Simulation summary

Rh₂MnZr (space group Fm3̄m), neutral zirconium-site vacancy, 32 atoms/cell / r²SCAN / density of states within about 0.4 eV of the Fermi level: 0.326 states/eV per atom / spin polarisation near the Fermi level: 17.72 % / net spin moment of the cell: 38.62 μB / largest spin moment on one atom: 4.178 μB
Ga₂InAl₅Sb₄As₄ (space group P1) / HISS+SOC / hole mass (harmonic mean over directions): 0.210 m_e / energy of mixing from Al5Ga3Sb4As4 and Al5In3Sb4As4 in the Cm structure: 5.646 meV/atom
Ag2CdSiS3Se (space group Cm), (010) surface, 3.9 Å film / MS0 (remark: doubtful: it includes the strain energy of another functional's geometry) / surface energy: 0.36 J/m2
Pt₂Sn₂SSe₇ (space group Cm), 2D sheet, 2-layer / rVV10 / hole mass (harmonic mean over directions): 0.616 m_e
ZnCd₄S₄Te (space group I4̄m2) / EV93 / calculated widest gap near the Fermi level: 1.070 eV / calculated gap between filled and empty levels: 1.070 eV
Ca₃Sr₇ (space group C2/m), substitutional scandium impurity at the strontium site (site 3 of 4), 7.14% Sc substitution / HSE06 / density of states within about 0.4 eV of the Fermi level: 1.020 states/eV per atom
Al₅CuAg₂ (space group Cmmm) / EAM (force field) / volume: 16.2 Å³/atom
SnCdBeSiP₄ (space group I4̄) / HSE06 / calculated band gap: 1.54 eV
CuAg₆(112̄0) surface (space group R3̄m), slab thickness = 7.1 Å / BEEF-vdW / density of states within about 0.2 eV of the Fermi level: 0.288 states/eV per atom
Zr2In (space group C2/m), (001) surface, 20.7 Å film / optB88-vdW (remark: doubtful: it includes the strain energy of another functional's geometry) / surface energy: 1.49 J/m2
magnesium silicide (space group Fm3̄m), substitutional chromium impurity at the magnesium site, 1 out of 32 / HSE06 (remark: doubtful: it includes the strain energy of another functional's geometry) / substitution energy: 0.91 eV
RhRu₃Y₄ (space group P4/mmm), neutral rhodium-site vacancy, 32 atoms/cell / PBEsol / density of states within about 0.4 eV of the Fermi level: 0.725 states/eV per atom
UH2O4 (space group Cmce) / BEEF-vdW / calculated widest gap near the Fermi level: 1.722 eV / calculated gap between filled and empty levels: 1.722 eV
silver gallium telluride(010) surface (space group P2₁/c), slab thickness = 4.1 Å / HSE06 / calculated band gap: 2.63 eV; vs measured: bulk AgGaTe2 (I-42d): band gap = 1.15 eV
OsLi₃O₄ (space group C2/m) / PBEsol (remark: not the ground state) / density of states within about 0.2 eV of the Fermi level: 0.357 states/eV per atom / spin polarisation near the Fermi level: 52.39 % / largest spin moment on one atom: 1.005 μB
La2Ir5B4 (space group Fmmm), Co substituting for Ir (site 2 of 3), 1 in 15 / OFR2 (remark: doubtful: it includes the strain energy of another functional's geometry) / substitution energy: 0.61 eV